DFT results

Calculations on Sn2Cu5ZnCa4 (space group Amm2) with hybrid DFT (HSE06) yield a calculated energy band gap of 0.00 eV.
Calculations on C7H12Cl6N6O6 (space group C2) (under 1 GPa) with rVV10 yield an average volume per atom of 11.2 Å^3/atom. Experimentally, C7H12Cl6N6O6 (C2) at ambient pressure has a volume of 12.30 Å³/atom (295 K, diffraction).
Calculations on Ga2Pd9Ta (space group I4/mmm) (ordering with I4/mmm symmetry, 56% of pairs unlike) with HSEsol yield a density of states N(E) averaged over approximately EF ± 0.4 eV of 0.260 states/eV per atom.
Calculations on ordered In0.75Ga0.25Se (space group R3m) (ε_biax = +1% in the (0001) plane) with rev-vdW-DF2 yield a strain energy Es of 1.234 meV/atom and a mean in-plane stress (negative in compression) of 0.706 GPa.
Calculations on Ti3Rh2NiGa2Al (space group Amm2) with SevenNet-0 (machine-learned potential) yield an incompressibility of 140 GPa.
With DFT (r2SCAN), we obtain for Sc4In2GaN7 (space group I4mm) an effective mass of electrons of 0.30 m₀.
Calculations on RuCeSbO (space group P4/nmm) (keeping the CeRuAsO lattice) with DFT (r2SCAN) yield a magnetic moment per atom of 0.21 μ_B/atom.
Calculations on ordered MoSe0.25Te1.75 (space group P3m1) (ε_biax = -3.6% in the (0001) plane) with PBE0@PBE yield a calculated energy band gap of 1.63 eV.
Calculations on ZnCr (space group P4/nmm) (magnetic configuration: parallel) with DFT (PBEsol) yield an average volume per atom of 12.5 Å^3/atom.
Calculations on Zn3SeTe2 (space group C222) (ε_biax = -0.75% in the (001) plane) with PBE0 yield a calculated lowest direct bandgap of 1.985 eV.
Calculations on La2Co2Si (space group R-3m) with OFR2 yield a density of states N(E) averaged over approximately EF ± 0.2 eV of 1.094 states/eV per atom.
Calculations on InScCS (space group P2/m) (+1.5% axial strain in the [001] direction) with DFT (r2SCAN) yield a first-shell S bond distance (max.) of 2.841 Å and an average Poisson strain of -0.384 %.